Calculated properties

According to HSE06 hybrid DFT, Si5H10N2Te2 in C2/c (at 6 GPa) has a computed energy gap of 2.73 eV.
At the PBEsol+D3(BJ) level, Pu₂Rh₂In in P4/mbm shows an average DOS within approximately ±0.2 eV of the Fermi level of 2.713 states/eV per atom, a spin polarization ratio near the Fermi energy of 82.66 % and a largest atomic spin magnetic moment of 4.570 μ_B.
At the mBEEF level, V₅MoSi₂ in P4̄m2 shows an average DOS within approximately ±0.2 eV of the Fermi level of 1.174 states/eV per atom.
At the SevenNet-l3i5 (machine-learned potential) level, LaBiIn₂O₆ in P6̄m2 shows a heat of formation of -1.94 eV/atom.
At the evGW@r2SCAN level, Al4Se4TeS in Pmm2 (-1.5% biaxial strain in the (100) plane) shows a computed lowest direct bandgap of 4.051 eV.
At the HSE06 hybrid DFT level, Mg2Cu3SbO6 in R-3c (-0.8% biaxial strain in the (10-10) plane) shows a computed energy gap of 2.57 eV.
According to r2SCAN+D3(BJ), C₂₂H₁₈N₄O₆S₂ in P2₁/c (+1% [100] uniaxial strain) has a volume per atom of 9.8 Å3/atom. In the lab, unstrained C22H18N4O6S2 (P21/c) shows a volume of 9.99 Å³/atom (123 K, diffraction).
At the HSEsol level, half-Heusler YNiBi in F-43m (+2% biaxial strain in the (001) plane, other dimensions held) shows a computed energy gap of 0.22 eV.
At the HSE06 hybrid DFT level, Ti₄Ni₂Si₃Ge in Amm2 (with the lattice vectors of Ti₄Pd₂Si₃Ge) shows an average DOS within approximately ±0.2 eV of the Fermi level of 0.329 states/eV per atom.
According to GGA-PBEsol, trizinc dinitride (Zn₃N₂) in R3̄c has a D_calc of 6.645 g/cc, an average nearest-neighbor distance of 2.008 Å, a lattice parameter a of 5.263 Å, a unit cell dimension c of 14.01 Å and an average distance from the Zn site to its 4 nearest neighbors of 2.108 Å. As measured, Zn3N2 (cubic, Ia-3) has a density of 6.22 g/cm³ (298 K).
At the rVV10 level, C₁₀H₃₄N₄Li₂O₂₂P₄ in P1̄ (remark: doubtful: the cell isn't fully relaxed) shows a direction-averaged hole mass m_h (harmonic mean) of 8.637 mₑ.
According to OFR2, Pd₃Ag₂Sb in Cmmm has a computed energy gap of 0.00 eV.